Calculated properties

| compound | space group | case | experiment | functional | remark | result |
|---|---|---|---|---|---|---|
| delafossite PdCrO₂ | - | - | - | optB86b-vdW | - | elastic stiffness constant C33 517 GPa; elastic stiffness constant C44 47.8 GPa; elastic stiffness constant C66 59.5 GPa |
| Hg₃Se₂Br₂ | No. 12 | - | band gap = 2.22 eV (direct) | DFT-LDA | - | calculated band gap 1.09 eV |
| B2 YIr | - | - | - | HSE06+D3 | - | Ir spin moment 0.27 Bohr magnetons |
| dithallium dicadmium sulfate (Tl₂Cd₂(SO₄)₃) | No. 198 | - | - | optB88-vdW | - | heat of formation -1.42 eV/atom |
| wurtzite gallium mononitride | - | - | volume = 11.52 Å³/atom (diffraction) | r2SCANh | - | mean atomic volume 11.3 Å³/atom |
| orthorhombic Ni₄B₃ | - | - | a = 11.954, b = 2.982, c = 6.568 Å (diffraction, on the paper's own axes) | B3LYP | - | lattice parameter along the a axis 12.027 Å; unit-cell edge length b 2.982 Å; cell parameter along the c axis 6.606 Å |
| matlockite-type lead bromide fluoride | - | - | - | B3LYP | it relaxed far from the starting structure | heat of formation -1.82 eV/atom |
| LaCu₂ | No. 191 | - | a = 4.346, c = 3.82 Å (300 K, powder X-ray diffraction) | revPBE | - | lattice parameter along the a axis 4.380 Å; cell parameter along the c axis 3.891 Å |
| DyVO4 | I41/amd | - | C11 = 242 GPa (tetragonal I4_1/amd, 298 K, Brillouin scattering), C12 = 50 GPa | revPBE+D3 | - | modulus of elasticity in shear (isotropic) 49.7 GPa; isotropic Young's modulus 133 GPa; polycrystalline Poisson's ratio ν 0.336; elastic stiffness constant C11 250 GPa; elastic stiffness constant C12 47.4 GPa; elastic stiffness constant C13 83.4 GPa |
| HoFeO3 | Pnma | - | ordered moment = 4.6 μB (for Fe, 43 K) | PBE0 | 4f moments left out | Fe spin moment 3.98 Bohr magnetons |
| L21 Co₂TiSi | - | - | net moment = 0.49 μB/atom (at 5 K, by SQUID magnetometry, on a polycrystal) | HSE06 hybrid DFT | - | total magnetic moment per atom 0.50 Bohr magnetons per atom |
| Bi₄O₃(BO₃)₂ | No. 14 | - | band gap = 3.02 eV | PBE0 | - | calculated band gap 4.80 eV |
| WOF4 | P-1 | - | WOF4 (C2/m): formation enthalpy = -1394.4 kJ/mol, or -2.4087 eV/atom (298.15 K) | RPBE | it relaxed far from the starting structure | heat of formation -2.56 eV/atom |
| InF3 | R-3c | on the r2SCAN structure | band gap = 8.2 eV | G₀W₀@r2SCAN | - | calculated band gap 8.54 eV |
| indium tribromide (InBr₃) | No. 12 | - | a = 6.646, b = 11.641, c = 6.633 Å (diffraction, on the paper's own axes) | HSE06+D3 | - | lattice parameter along the a axis 6.680 Å; unit-cell edge length b 11.563 Å; cell parameter along the c axis 6.607 Å; unit cell parameter beta 108.68 degrees |
| L10 NbIr | - | - | - | AM05 | - | heat of formation -0.52 eV/atom |
| stibnite-type bismuth sulphide | - | - | - | PBEsol, harmonic, on the crystal relaxed again in that | without LO-TO splitting | highest optical phonon frequency at Γ 289 cm⁻¹ |
| paraelectric SbSI | Pnma | - | volume = 29.73 Å³/atom (diffraction) | r2SCAN+D4 | - | mean atomic volume 30.6 Å³/atom |
| CeCo₃B₂ | No. 191 | - | - | vdW-DF-cx | - | Ce spin moment 0.00 Bohr magnetons; Co spin moment 0.00 Bohr magnetons |
| fluorite CdF2 | Fm-3m | - | zone-centre TO phonon = 206 cm⁻¹ (fluorite, 298 K) | revPBE+D3 | - | TO phonon wavenumber at the Brillouin zone centre 199 cm⁻¹ |
| chiolite (Na₅Al₃F₁₄) | - | - | a = 7.019, c = 10.41 Å (chiolite) | revPBE | - | lattice parameter along the a axis 7.274 Å; cell parameter along the c axis 10.776 Å |
| Bi2I4O13 | P212121 | - | a = 5.683, b = 12.394, c = 16.849 Å (163 K, diffraction, on the paper's own axes) | r2SCAN+rVV10 | - | lattice parameter along the a axis 5.649 Å; unit-cell edge length b 12.315 Å; cell parameter along the c axis 16.805 Å |
| GaV₄S₈ | No. 216 | - | bulk modulus = 116.3 GPa (single crystal, 295 K, single-crystal synchrotron X-ray diffraction in a diamond anvil cell) | DFT (PBE) | - | bulk modulus B 74 GPa |
| ferrous aluminate (FeAl₂O₄) | No. 227 | - | - | HSE06 hybrid DFT | in its own antiferromagnetic order | total magnetic moment per atom 0.00 Bohr magnetons per atom |